DFT results

CoCu2Al intermetallic [No. 160] was studied in GGA-PBEsol, where its a equals 2.604 angstrom, its lattice constant c equals 24.10 angstrom, its mass per unit volume equals 7.497 g cm⁻³, its mean nearest-neighbour (NN) spacing equals 2.475 angstrom and its shortest nearest-neighbor distance equals 2.436 angstrom. Within r²SCAN, ScVAu4 intermetallic [No. 123] is found to have an a of 3.481 angstrom and a lattice constant c of 8.653 angstrom. Within r2SCAN+D3(BJ), substitutional P on the S site (P_S) in Hf2SSe3 [No. 10] (substituted fraction x = 1/4) is found to have an a of 6.082 angstrom, a b-axis length of 3.718 angstrom, a lattice constant c of 12.87 angstrom, a mean dopant-site bond length (CN = 3) of 2.532 angstrom and a change in cell volume per atom of -1.485 %. alpha-quartz SiO2 was studied in GGA-PBEsol, where its a equals 4.950 angstrom and its lattice constant c equals 5.442 angstrom. Measurements on it find a = 4.91, c = 5.371 Å (α-quartz, polycrystal, natural mineral in ore, XRD Rietveld refinement). Substitutional Sn on the Al site (Sn_Al) (site 2 of 3) in MoAl5 intermetallic [No. 182] (substituted fraction x = 1/30) was studied in r²SCAN, where its a equals 4.902 angstrom, its lattice constant c equals 8.851 angstrom, its mean dopant-site bond length (CN = 12) equals 2.842 angstrom and its change in cell volume per atom equals 1.432 %. Within r²SCAN, Ba5P4 (barium phosphide) [No. 64] is found to have an a of 16.63 angstrom, a b-axis length of 8.396 angstrom and a lattice constant c of 8.482 angstrom. Experimentally, it has a = 16.521, b = 8.342, c = 8.422 Å (on the paper's own axes). Ba2Au4ZnGe3 [P-4m2] was studied in r²SCAN, where its a equals 4.661 angstrom and its lattice constant c equals 10.43 angstrom. Substitutional Mn on the Ir site (Mn_Ir) (14-fold site) in Zr3Ir4 intermetallic [No. 148] (substituted fraction x = 1/16) was studied in r²SCAN, where its a equals 12.27 angstrom, its lattice constant c equals 5.626 angstrom, its mean dopant-site bond length (CN = 14) equals 2.973 angstrom and its change in cell volume per atom equals 0.376 %. Au7CuAl2 intermetallic [No. 139] was studied in r²SCAN, where its a equals 4.179 angstrom, its lattice constant c equals 20.04 angstrom, its mass per unit volume equals 14.20 g cm⁻³, its mean nearest-neighbour (NN) spacing equals 2.643 angstrom and its shortest nearest-neighbor distance equals 2.591 angstrom. Within r²SCAN, substitutional Ir on the Zr site (Ir_Zr) in ZrS (zirconium sulfide) [No. 129] (substituted fraction x = 1/16) (remark: doubtful: the cells may differ in a second way, such as a distortion that only some of them made, so their differences needn't come from the stated change) is found to have an a of 3.622 angstrom, a lattice constant c of 5.605 angstrom, a mean dopant-site bond length (CN = 6) of 2.668 angstrom and a change in cell volume per atom of 2.131 %. TiCuAl3 [P3m1] was studied in r²SCAN, where its a equals 4.166 angstrom, its lattice constant c equals 5.453 angstrom, its mass per unit volume equals 3.897 g cm⁻³, its mean nearest-neighbour (NN) spacing equals 2.570 angstrom and its mean interatomic distance between copper and its 11 nearest neighbouring atoms equals 2.672 angstrom. EuCd11 intermetallic [No. 141] was studied in GGA-PBEsol, where its a equals 11.79 angstrom and its lattice constant c equals 7.599 angstrom.